DFT results

hexagonal ZnAl₃TiN₅ in P6₃mc, hexagonal
functional: r2SCAN meta-GGA
V/N: 10.5 A^3/atom

orthorhombic SrAg₂ZrSe₄ in I222, orthorhombic
functional: HSEsol
V/N: 26.2 A^3/atom

K3Na2Mn5O10 in P21/m
functional: r2SCAN+U+rVV10
V/N: 12.1 A^3/atom

cubic BeThF₆ in Fm3̄m, cubic
functional: r2SCAN0
V/N: 15.6 A^3/atom

tetragonal Ba₅Mg₂Th₂O₁₁ in I4/mmm, tetragonal
functional: r2SCAN meta-GGA
V/N: 16.8 A^3/atom

tetragonal ScRh₄Al₈ in I4/mmm, tetragonal
functional: DFT (PBE)
V/N: 15.5 A^3/atom

orthorhombic CdGeO₃ (cadmium metagermanate) in C222, orthorhombic
functional: r2SCAN meta-GGA
V/N: 16.0 A^3/atom
experimental value: CdGeO3 (C2/c): volume 13.41 Å³/atom (diffraction)

rhombohedral MoSi₃N₄F₄ in R3m, rhombohedral
functional: r2SCAN+rVV10
V/N: 12.7 A^3/atom

orthorhombic PbNiO₃ (lead nickelate) in Pnma, orthorhombic
functional: PBE+U
V/N: 12.0 A^3/atom

monoclinic KCr₅S₈ in C2/m, monoclinic
functional: r2SCAN meta-GGA
V/N: 18.6 A^3/atom
experimental value: volume 18.20 Å³/atom (diffraction)

rhombohedral CrSeCl in R3m, rhombohedral
functional: r2SCAN meta-GGA
V/N: 22.0 A^3/atom

orthorhombic YNi₅GeSi₂ in Cmcm, orthorhombic
functional: r2SCAN meta-GGA
V/N: 13.7 A^3/atom

hexagonal Ta₃Os₃Be₂Si in P6̄2m, hexagonal
functional: r2SCAN meta-GGA
V/N: 13.5 A^3/atom

rhombohedral Ti₃Ta₄Ru₇ in R3̄m, rhombohedral
functional: DFT (PBE)
V/N: 15.4 A^3/atom

cubic Eu₂Pt in Pa3̄, cubic
functional: DFT (PBE)
V/N: 31.8 A^3/atom

tetragonal ordered Mg₀.₂₅Zn₀.₇₅Rh in P4/mmm, tetragonal
functional: r2SCAN meta-GGA
V/N: 13.6 A^3/atom